formula  space group  method  cell volume per atom [Å³/atom]  measured
GeSCl<sub>2</sub>  Pna2<sub>1</sub>  HSE06 hybrid DFT  39.1  -
Nowotny–Juza lithium zinc nitride  -  r2SCAN+rVV10  9.5  volume = 9.67 Å³/atom (diffraction)
LiGdSiO<sub>4</sub>  Pnma  r2SCAN meta-GGA  12.2  -
La<sub>6</sub>YBiO<sub>12</sub>  R-3  r2SCAN+rVV10  17.6  -
BaIrAs<sub>2</sub>  Cmcm  DFT (PBEsol)  22.1  -
magnesium aluminate (MgAl<sub>2</sub>O<sub>4</sub>)  R-3m  r2SCAN meta-GGA  10.3  MgAl2O4 (Fd-3m): volume = 9.45 Å³/atom (diffraction)
Cd(OH)Cl  P63mc  r2SCAN+rVV10  14.7  volume = 14.87 Å³/atom (diffraction)
BeGa<sub>2</sub>SiN<sub>4</sub>  I-4  r2SCAN meta-GGA  9.8  -